First-principles data

r²SCAN+rVV10 run on AlB2N3 (C2/m), at 1 GPa finished: average volume per atom = 10.0 Å³ per atom
PET-OMat-S+D3(BJ) (machine-learned potential) run on BiSb3S6 (R3m) finished: average volume per atom = 24.3 Å³ per atom
MACE-MPA-0 (machine-learned potential) run on Hf5CO4 (R-3m) finished: average volume per atom = 11.8 Å³ per atom
PBE run on Cs2Mg5V2Sn (I4/mmm) finished: average volume per atom = 33.6 Å³ per atom
r²SCAN run on wurtzite zinc monoxide finished: average volume per atom = 11.9 Å³ per atom [experiment: volume = 11.80 Å³/atom (diffraction)]
PBE run on LaGdCuO4 (I4mm) finished: average volume per atom = 13.8 Å³ per atom
PBE run on LaRu3Si2 (P6/mmm), +3% uniaxial strain along [0001] finished: average volume per atom = 17.0 Å³ per atom [experiment: unstrained LaRu3Si2 (P63/m): volume = 16.55 Å³/atom (diffraction)]
WC run on NbCo2Pt (P4/mmm) finished: average volume per atom = 13.0 Å³ per atom
PBEsol run on Pt2Ni2GeSi3 (Pm), -0.8% biaxial strain in the (100) plane finished: average volume per atom = 13.8 Å³ per atom
LDA run on HfMoZrNbO8 (P2) finished: average volume per atom = 13.2 Å³ per atom
PET-OMat-S (machine-learned potential) run on SnSi2Ge3 (I-4m2), +1.5% biaxial strain in the (001) plane finished: average volume per atom = 24.8 Å³ per atom
PBE run on Sr2HfTiO6 (Amm2), -3% biaxial strain in the (001) plane finished: average volume per atom = 12.9 Å³ per atom
PBE+U run on Pd3Fe2Ge4O14 (P321) finished: average volume per atom = 12.3 Å³ per atom
PET-OMat-S (machine-learned potential) run on TaNb6N7 (R-3) finished: average volume per atom = 11.1 Å³ per atom
revPBE run on halite (common salt) finished: average volume per atom = 24.7 Å³ per atom [experiment: volume = 21.99 Å³/atom (293 K, diffraction)]
PET-MAD-S 1.6 (machine-learned potential) run on Cu2CdTiTe4 (I-42m) finished: average volume per atom = 28.9 Å³ per atom
PET-OMat-S (machine-learned potential) run on Pt2AgZn (P4/mmm) finished: average volume per atom = 15.6 Å³ per atom
PBE run on ordered TaAs0.5P0.5 (Imm2), -1.5% biaxial strain in the (001) plane finished: average volume per atom = 16.5 Å³ per atom
MACE-MPA-0 (machine-learned potential) run on SrTiO3 (Amm2), -2% biaxial strain in the (010) plane finished: average volume per atom = 12.0 Å³ per atom [experiment: unstrained SrTiO3 (Pm-3m): volume = 11.85 Å³/atom (diffraction)]
RPBE run on Nb (Im-3m) finished: average volume per atom = 18.5 Å³ per atom [experiment: volume = 18.07 Å³/atom (diffraction)]
GFN1-xTB (tight binding) run on α-elemental tin finished: average volume per atom = 34.4 Å³ per atom [experiment: volume = 34.19 Å³/atom (diffraction)]
PET-MAD-S 1.6 (machine-learned potential) run on WSO6 (P4212) finished: average volume per atom = 13.5 Å³ per atom
LDA run on SnCdSe2 (P4mm) finished: average volume per atom = 24.7 Å³ per atom
Stillinger-Weber (force field) run on ordered Hg0.5Zn0.5Te (P3m1) finished: average volume per atom = 30.9 Å³ per atom
MACE-MPA-0 (machine-learned potential) run on CrFeAs2 (P-3m1), +0.5% biaxial strain in the (0001) plane (remark: doubtful: it relaxed to a cell whose proportions differ from the given one's by over 8%) finished: average volume per atom = 15.1 Å³ per atom
r²SCAN+D4 run on CuAl3 (Pm-3m) finished: average volume per atom = 14.5 Å³ per atom
PET-OMat-S (machine-learned potential) run on Al2GaP3 (Imm2) finished: average volume per atom = 20.9 Å³ per atom
SevenNet-l3i5 (machine-learned potential) run on Sc2CoNbO6 (C2/m) finished: average volume per atom = 12.5 Å³ per atom
PBE+rVV10L run on V3Mn (Cmmm), +2.4% uniaxial strain along [001] finished: average volume per atom = 12.6 Å³ per atom
PBE+D3(BJ) run on HfZrTa2Te8 (P2/m) finished: average volume per atom = 26.7 Å³ per atom
PBE run on ordered Hf0.4Ti0.6O2 (R-3m) finished: average volume per atom = 10.0 Å³ per atom
PET-OMAD-S+D3(BJ) (machine-learned potential) run on Mo4SSe7 (Cm), at 2 GPa finished: average volume per atom = 17.9 Å³ per atom